Within DFT (LDA), ZnAl2S4 (Fd-3m) is found to have a theoretical electronic band gap of 2.31 eV. As measured, it has a band gap of 3.42 eV (spinel). Within PBE+U, LaCeO2Te (I4mm) is found to have a theoretical electronic band gap of 2.01 eV. Within hybrid DFT (HSE06), Si2SnGe (Pm) is found to have a theoretical electronic band gap of 0.60 eV. Within PW91, the MnFe3 (11-20) surface (P-6m2) (3.7 Å thin film) (remark: doubtful) is found to have a theoretical electronic band gap of 0.00 eV. The (010) surface of InS (Pnnm) (21.4 Å film) was studied in PBE+D3, where its theoretical electronic band gap equals 0.00 eV. In the lab, bulk InS (orthorhombic, Pnnm) shows a band gap of 2.11 eV (single crystal, 10 K, optical absorption). The (010) surface of Pb3S2Se (Immm) (6.0 Å film) was studied in HSEsol, where its theoretical electronic band gap equals 1.96 eV. Within DFT (PBEsol), MgZnO2 (P-4m2) is found to have a theoretical electronic band gap of 1.88 eV. Measurements on MgZnO2 (alloy, P63mc) find a band gap of 4.5 eV (film). Within GW (G0W0 from PBE), AlBN2 (P-4m2) is found to have a theoretical electronic band gap of 4.57 eV. Within DFT (PBEsol), Hf2GaSi (Pmn2_1) is found to have a theoretical electronic band gap of 0.00 eV. Within RPBE, monoclinic ZrO2 (P2_1/c) is found to have a theoretical electronic band gap of 3.73 eV. As measured, ZrO2 (P21/c) has a band gap of 5.5 eV. Ga6Sb4AsP (Cm) was studied in PBEsol0, where its theoretical electronic band gap equals 1.33 eV. the Ti2Pt2GeSi (11-20) surface (R3m) (10.4 Å thin film) was studied in r2SCANh, where its theoretical electronic band gap equals 0.55 eV. Within DFT (r2SCAN), the CdSb (001) surface (Pbca) (8.7 Å thin film) is found to have a theoretical electronic band gap of 0.96 eV. In the lab, bulk CdSb (Pbca) shows a band gap of 0.45 eV (300 K, quoted from Ermanis and Miller). The (11-20) surface of VMoN2 (P-6m2) (8.5 Å film) was studied in DFT (PBE), where its theoretical electronic band gap equals 0.00 eV. The (11-20) surface of CoNiGe2Si2 (R3m) (5.8 Å film) was studied in DFT (r2SCAN), where its theoretical electronic band gap equals 0.00 eV. InBr3 (C2/m) was studied in HSE06@PBE, where its theoretical electronic band gap equals 3.48 eV. Within PBE0@PBE, Cd4TeSe3 (P-43m) is found to have a theoretical electronic band gap of 1.97 eV. Within GLLB-SC, the columbite TiO2 (100) surface (9.2 Å thin film) is found to have a theoretical electronic band gap of 4.49 eV. Measurements on TiO2 (Pbcn) find a band gap of 3.18 eV (powder, nanostructure, valence-loss EELS and UV-VIS diffuse reflectance). MoP2 (C2/m) was studied in DFT (LDA), where its theoretical electronic band gap equals 0.00 eV. When MoP2 (orthorhombic Cmc21) is measured, the band gap is 0 eV (metallic, no gap). Within DFT (PBE), the InGa4P3As2 (11-20) surface (R3m) (4.0 Å thin film) is found to have a theoretical electronic band gap of 1.78 eV. Within optB88-vdW, Ga2AsN (P-4m2) is found to have a theoretical electronic band gap of 0.00 eV. the NbMnP (010) surface (Pnma) (3.6 Å thin film) was studied in DFT (PBEsol), where its theoretical electronic band gap equals 0.00 eV. Within DFT (r2SCAN), the SrB6 (311) surface (Pm-3m) (5.0 Å thin film) is found to have a theoretical electronic band gap of 0.23 eV. When bulk SrB6 (cubic hexaboride, Pm-3m) is measured, the band gap is 1.15 eV (single crystal, ARPES). The (010) surface of Sn2Sb2Se5 (Cm) (8.9 Å film) was studied in WC, where its theoretical electronic band gap equals 0.00 eV.